Computed values

orthorhombic indium(II) sulfide [Pnnm]
functional: HSE06
remark: doubtful: it relaxed to a cell whose proportions differ from the given one's by over 8%
calculated largest spacing between adjacent energy levels near the Fermi level: 2.542 eV
calculated ε(lowest unoccupied) − ε(highest occupied): 2.542 eV
observed: band gap 1.9 eV (orthorhombic)

tetragonal zirconium(IV) oxide, point defect Ag_Zr, substitution level 1/8
functional: HSE06
calculated largest spacing between adjacent energy levels near the Fermi level: 3.334 eV
calculated ε(lowest unoccupied) − ε(highest occupied): 1.526 eV
total magnetic moment per cell: 1 Bohr magnetons
maximum local spin moment: 0.256 Bohr magnetons
observed: undoped ZrO2 (tetragonal, P42/nmc): band gap 5.8 eV

Zn3S2Se [Pm], In substituting for Zn (site 4 of 6), 1 in 12
functional: r2SCAN
calculated largest spacing between adjacent energy levels near the Fermi level: 1.645 eV
calculated ε(lowest unoccupied) − ε(highest occupied): 0.000 eV

hexagonal MgZnSSe [P63mc], neutral point defect Mg_Zn, 32-atom host supercell
functional: DD-RSH-CAM
calculated largest spacing between adjacent energy levels near the Fermi level: 3.819 eV
calculated ε(lowest unoccupied) − ε(highest occupied): 3.819 eV

SnSSe [P3m1]
functional: PBEsol+D3
calculated largest spacing between adjacent energy levels near the Fermi level: 0.428 eV
calculated ε(lowest unoccupied) − ε(highest occupied): 0.428 eV
observed: SnSSe (alloy, P-3m1): band gap 1.59 eV (nanostructure, diffuse reflectance)

cubic LaCrF6 (lanthanum chromium fluoride) [Fm-3m]
functional: HSE06
calculated largest spacing between adjacent energy levels near the Fermi level: 5.821 eV
calculated ε(lowest unoccupied) − ε(highest occupied): 5.821 eV
maximum local spin moment: 2.575 Bohr magnetons

tetragonal Li2CrF6 (lithium chromium fluoride) [P42/mnm], point defect Zn_Li, substitution level 1/8
functional: PBE0
remark: doubtful
calculated largest spacing between adjacent energy levels near the Fermi level: 2.353 eV

SrGe2O5 [C2/c]
functional: evGW0@r²SCAN
calculated largest spacing between adjacent energy levels near the Fermi level: 5.181 eV
calculated ε(lowest unoccupied) − ε(highest occupied): 5.181 eV

MnGeO3 [Cmcm], neutral Ge vacancy, 30-atom cell
functional: r²SCAN0
remark: not the ground state
calculated largest spacing between adjacent energy levels near the Fermi level: 2.921 eV
calculated ε(lowest unoccupied) − ε(highest occupied): 2.921 eV
total magnetic moment per cell: 26 Bohr magnetons
maximum local spin moment: 4.631 Bohr magnetons

orthorhombic Cu3VSe2Te2 [Cmm2], neutral vanadium-on-Te antisite, 32-atom host supercell
functional: HSE06
calculated largest spacing between adjacent energy levels near the Fermi level: 0.833 eV
calculated ε(lowest unoccupied) − ε(highest occupied): 0.833 eV
total magnetic moment per cell: 5 Bohr magnetons
maximum local spin moment: 3.147 Bohr magnetons

HRhS2, As substituting for S (4-fold site) in a sheet, 1 in 16
functional: LAK
calculated largest spacing between adjacent energy levels near the Fermi level: 0.532 eV
calculated ε(lowest unoccupied) − ε(highest occupied): 0.000 eV

monoclinic Ba2TaN3 (barium tantalum nitride) [C2/c], point defect P_N (site 1 of 4), substitution level 1/12
functional: LDA
calculated largest spacing between adjacent energy levels near the Fermi level: 1.608 eV
calculated ε(lowest unoccupied) − ε(highest occupied): 1.608 eV